Task: estimate the PBEsol result for orthorhombic CuPtAl2 (Pmmm) (using the IrPtAl2 cell parameters).
Answer: computed Eg 0.00 eV

Task: estimate the MACE-MPA-0 (machine-learned potential) result for cubic BaSrYAsO6 (F-43m).
Answer: average volume per atom 13.9 Å^3/atom

Task: estimate the LDA result for rhombohedral MgLaAg2 (R-3m).
Answer: average volume per atom 22.3 Å^3/atom

Q: What does vdW-DF3-opt1 give for orthorhombic In2PdClBr3 (Amm2)?
A: The average volume per atom is 31.1 Å^3/atom.

Q: What does r2SCAN give for hexagonal Sc3Pd2Zn3 (P-62m)?
A: The crystallographic density Dx is 6.278 g cm⁻³ and the average nearest-neighbor distance is 2.721 angstrom.

Task: estimate the PET-OMat-S (machine-learned potential) result for BiCuO4 (Cmmm) (remark: without LO-TO splitting).
Answer: maximum zone-center phonon frequency (no LO-TO splitting) 541 1/cm

Q: What does SevenNet-l3i5 (machine-learned potential) give for rhombohedral InBSb2 (R3m) (remark: without LO-TO splitting)?
A: The maximum zone-center phonon frequency (no LO-TO splitting) is 520 1/cm.

Q: What does HSE06 give for L12 zirconium trialuminide (at a pressure of 3 GPa)?
A: The average volume per atom is 16.6 Å^3/atom.
In the lab, ZrAl3 (I4/mmm) at ambient pressure shows a volume of 17.26 Å³/atom (diffraction).